Computed values

SevenNet-0 (machine-learned potential) gives SnAsO4F (space group C2/m) a volume of 15.0 Å³/atom.
HSE predicts that Cu2NbVO6 (space group R3) (-4.5% uniaxial strain along [0001]) has a calculated smallest direct gap of 1.872 eV, an energy relative to the unstrained cell of 8.839 meV/atom and a uniaxial stress, positive in tension of -5.420 GPa.
MACE-MPA-0 (machine-learned potential) predicts that BaBi$_2$ (space group P2$_1$/m) has a formation energy of -0.66 eV/atom.
GGA-PBEsol predicts that CsMoSeO$_6$ (space group P312) (at the lattice parameters of CsMoTeO$_6$) has a density of states within about 0.2 eV of the Fermi level of 0.181 states/eV per atom.
r²SCAN gives La (space group Im-3m) a density of states within about 0.2 eV of the Fermi level of 2.769 states/eV per atom and a mean Fermi velocity of 2.958 10⁵ m/s.
OFR2 predicts that Mg3IrO6 (space group R-3) (+2% biaxial strain in the (0001) plane) has a density of states within about 0.4 eV of the Fermi level of 0.625 states/eV per atom.
rev-vdW-DF2 gives ScOI (space group Pmmn) a volume of 23.0 Å³/atom.
GGA-PBEsol gives Mg2Hg3S5 (space group I-4m2) a hole mass (harmonic mean over directions) of 0.279 m_e.
SCAN+rVV10 predicts that AgGaSeSO$_8$ (space group C2/m) (C2/m ordered phase, 100% dissimilar pairs) (remark: doubtful) has a hole mass (harmonic mean over directions) of 3.389 m_e.
Measurements on SO2 (Aea2) find a refractive index of 1.48 (film, at 670 nm, 85 K, two-angle laser interferometry). r²SCAN+D3(BJ) predicts that SO2 (space group Aea2) has an onset of strong absorption (10 per μm) of 3.821 eV, a reflectance at 589 nm of 7.918 %, a refractive index at 589 nm of 1.783, an extinction coefficient at 589 nm of 0.000, a refractive index at 193 nm of 1.198 and an extinction coefficient at 193 nm of 0.058.
GGA-PBEsol predicts that Ag$_2$CdSnSe$_3$Te (space group Cm) has a shear modulus (Hill average) of 13.36 GPa, a Young's modulus (Hill average) of 36.81 GPa, a Poisson's ratio (Hill average) of 0.377, a longitudinal speed of sound in a polycrystal of 3.391 km/s, a transverse speed of sound in a polycrystal of 1.505 km/s and an elastic Debye temperature of 165.4 K.
rVV10 predicts that C2H4N2NiO4 (space group P21/c) (remark: not the ground state) has a density of 2.325 g/cm³, a mean distance to the nearest neighbour of 1.230 Å, a lattice constant a of 7.755 Å, a lattice constant b of 11.01 Å, a lattice constant c of 6.615 Å and a β of the conventional cell of 115.2 °.
PET-OMat-S (machine-learned potential) predicts that ZnHg2SSe2 (space group P3m1) has a formation energy of -0.13 eV/atom.
SevenNet-0 (machine-learned potential) gives NaBaHfNbO$_6$ (space group F$\bar{4}$3m) a formation energy of -2.92 eV/atom.
SevenNet-0 (machine-learned potential) predicts that rhombohedral ScCuO$_2$ has a bulk modulus of 131 GPa.
MACE-MPA-0 (machine-learned potential) gives Nb$_2$MoRu$_4$Ag (space group P4/mmm) (-1% (001) biaxial strain) (remark: doubtful: it relaxed to a cell whose proportions differ from the given one's by over 8%) an energy relative to the unstrained cell of 1.496 meV/atom and a mean in-plane stress, positive in tension of -1.564 GPa.
SevenNet-l3i5 (machine-learned potential) predicts that Nb$_4$VRh$_5$ (space group P4/mmm) has a volume of 15.6 Å³/atom.
BEEF-vdW predicts that PtAsS (space group P2$_1$3) has a volume of 18.7 Å³/atom.
LDA predicts that C$_6$H$_4$BCl$_3$N$_2$Se (space group C2/m) (remark: doubtful) has a hole mass (harmonic mean over directions) of 2.443 m_e.
GGA-PBEsol gives Ag6AlGa3 (space group Cm) a lattice constant a of 14.71 Å, a lattice constant b of 2.859 Å, a lattice constant c of 8.029 Å, a density of 8.919 g/cm³, a mean distance to the nearest neighbour of 2.761 Å and a β of the conventional cell of 103.0 °.
r²SCAN gives Fe$_3$GaCd$_2$ (space group P4/mmm) a formation energy of 0.20 eV/atom.
r²SCAN gives CaB$_2$S$_4$ (space group Cccm) a volume of 18.0 Å³/atom.
HSE gives Gd4BiSbC4 (space group P4/mmm) a magnetic moment of 2.80 μB/atom.
GGA-PBEsol gives ordered Zn$_{0.5}$Cd$_{0.5}$Se$_2$ (space group P2$_1$/c) a density of 6.181 g/cm³, a mean distance to the nearest neighbour of 2.483 Å, a lattice constant a of 6.416 Å, a lattice constant b of 6.433 Å, a lattice constant c of 6.428 Å and a β of the conventional cell of 91.03 °.